Computed values

When the (10-10) surface of wurtzite ZnO in P63mc (8.4 Å film) is calculated with PBE+D3, the calculated bandgap is 1.2 eV. As measured, bulk ZnO (P63mc) has a band gap of 3.37 eV (powder, 10 K, photoluminescence).
When a (100) slab of HfW in Cmmm (11.7 Å thin film) is calculated with GGA-PBE, the vacuum work function is 3.7 eV.
When the neutral V_Fe defect in Fe in I4/mmm (biaxial ε_∥ = -1% on (001), 32 atoms/cell) is calculated with GGA-PBE, the average outward breathing displacement of the defect's nearest neighbours is -0.022 Å and the largest atomic shift in the host crystal is 0.057 Å.
We ran GGA-PBE on a (110) slab of B2 ScAg (9.7 Å thin film) and found that its vacuum work function is 3.6 eV.
When the neutral V_Ge defect in beta-Ge3N4 in P63/m (28 atoms per supercell) is calculated with optB86b-vdW, the total magnetization of the cell is 4 Bohr magnetons and the max. atomic spin moment m_s is 0.642 Bohr magnetons.
When a neutral Se-on-Te antisite (site 1 of 3) in Mo4SSe4Te3 in P3m1 (48-atom cell, from the pure elements) is calculated with r²SCAN+rVV10 (remark: doubtful: it includes the strain energy of another functional's geometry), the defect formation enthalpy ΔH_f is -0.8 eV.
When Cu in Fm-3m is calculated with EAM (force field), the longitudinal sound speed in the polycrystalline material is 4.773 km s⁻¹, the transverse acoustic velocity v_T in polycrystalline form is 2.315 km s⁻¹ and the Debye temperature derived from elastic moduli is 340.1 K. In the lab, it shows a longitudinal speed of sound of 4.76 km/s (polycrystal, 295 K), a transverse speed of sound of 2.27 km/s (approximate) and a Debye temperature of 310 K (fcc, X-ray diffraction).
We ran GGA-PBE on the (11-20) surface of CsNaCl2 in R-3m (8.9 Å film) and found that its surface energy σ is 0.1 J/m2.